Computed values

| Compound | Space group | System | Functional | Remark | Result | experiment |
|---|---|---|---|---|---|---|
| DyCd8 | I4/mmm | - | DFT (r2SCAN) | - | crystallographic density D_x 8.85 g/cm^3; decomposition energy ΔE_d (compound minus competing phases) 25 meV atom⁻¹; electronic DOS g(E_F) 0.31 per eV per atom | - |
| Ba16CoSc7Mo8O48 | Fmmm | - | r2SCAN+U | - | formation energy per atom -3.04 eV atom⁻¹ | - |
| tetragonal HgZr | #123 | - | DFT (r2SCAN) | the magnetic order is undecided | highest magnetic moment on any atom 0.50 Bohr magnetons; spontaneous magnetization 0.00 T; absolute value of the spin polarization at E_F 0.00 %; energy gain of the FM state over the most stable alternative spin configuration -2.2 meV per magnetic atom | - |
| MgMnO3 | R-3 | - | hybrid DFT (HSE06) | - | theoretical energy band gap 4.22 eV | - |
| Ti4V7WO28 | R3 | - | DFT (r2SCAN) | the magnetic order is undecided | magnetic moment per atom 0.01 μ_B/atom | - |
| Gd3InO6 | Ia-3 | (111) surface | DFT (r2SCAN) | - | E_vac − E_VBM 5.58 eV | - |
| triclinic O6Ti2Zr (010) surface | #1 | another cut of the same face | DFT (r2SCAN) | - | specific surface energy 1.19 J/m^2 | - |
| Sc2Ti2O7 | Fd-3m | - | r2SCAN+rVV10 | - | formation energy per atom -3.56 eV atom⁻¹ | - |
| trigonal BaO2Zn | #152 | - | the study of doping limits (r2SCAN, against HSE06's band edges) | - | p-type Fermi level limit above E_v 0.46 eV | - |
| orthorhombic IrMnZr (121) surface | #74 | - | DFT (r2SCAN) | - | E_vac − E_F 4.00 eV | - |
| cubic GaRhSc2 | #225 | - | DFT (r2SCAN) | - | formation energy per atom -0.82 eV atom⁻¹ | - |
| rhombohedral CaF6Ge | #148 | - | r2SCAN+rVV10 | - | crystallographic density D_x 3.54 g/cm^3; decomposition energy ΔE_d (compound minus competing phases) -36 meV atom⁻¹; atomization energy per atom 4.79 eV atom⁻¹ | - |
| orthorhombic GeMg2N4Si | #31 | - | HSE06, of the electrons alone, at long wavelengths | - | n 2.065; birefringence Δn 0.090 | - |
| tetragonal CaRh3Ti2 (001) surface | #123 | - | DFT (r2SCAN) | - | E_vac − E_F 2.11 eV | - |
| PrRhIn | P-62m | - | DFT (r2SCAN) | - | B_0 96 GPa | - |
| rhombohedral Co6Ga3GeMn6 | #166 | - | DFT (r2SCAN) | the magnetic order is undecided | magnetic moment per atom 0.75 μ_B/atom | - |
| tetragonal CdGeS4Zn | #82 | - | hybrid DFT (HSE06) | - | theoretical energy band gap 3.04 eV | - |
| cubic Laves phase YCo2 | Fd-3m | - | DFT (r2SCAN) | - | crystallographic density D_x 7.44 g/cm^3; decomposition energy ΔE_d (compound minus competing phases) 51 meV atom⁻¹; atomization energy per atom 4.61 eV atom⁻¹; electronic DOS g(E_F) 1.05 per eV per atom | - |
| orthorhombic NTi2Zn | #63 | - | the RPA on formation and cohesion (on r2SCAN's orbitals) | - | cohesive energy E_coh from ACFDT-RPA 4.82 eV atom⁻¹ | - |
| hexagonal Co3SiTa2 | #194 | - | DFT (r2SCAN) | - | crystallographic density D_x 12.55 g/cm^3; decomposition energy ΔE_d (compound minus competing phases) 14 meV atom⁻¹; atomization energy per atom 6.19 eV atom⁻¹; electronic DOS g(E_F) 0.91 per eV per atom | - |
| triclinic FeMoO7V | #2 | - | r2SCANh | - | highest magnetic moment on any atom 4.00 Bohr magnetons; spontaneous magnetization 0.00 T; energy gain of the FM state over the most stable alternative spin configuration -5 meV per magnetic atom | ordered moment 4 μB (for Fe, at 4 K, by neutron diffraction) |
| tetragonal AgAlTe2 (110) surface | #122 | - | the study of adsorption in HSE06+D4 (starting from r2SCAN's structures) | - | HSE06-D4 adsorption energy of CO -0.60 eV | - |
| ZrAu2 | I4/mmm | - | DFT (r2SCAN) | - | formation energy per atom -0.63 eV atom⁻¹ | - |
| tetragonal InPt7Si2 (116) surface | #139 | - | DFT (r2SCAN) | on (116), S next to In and Pt, H to Pt | r2SCAN final-state (FS) energy of H2S split into neighbouring adsorbates -1.14 eV | - |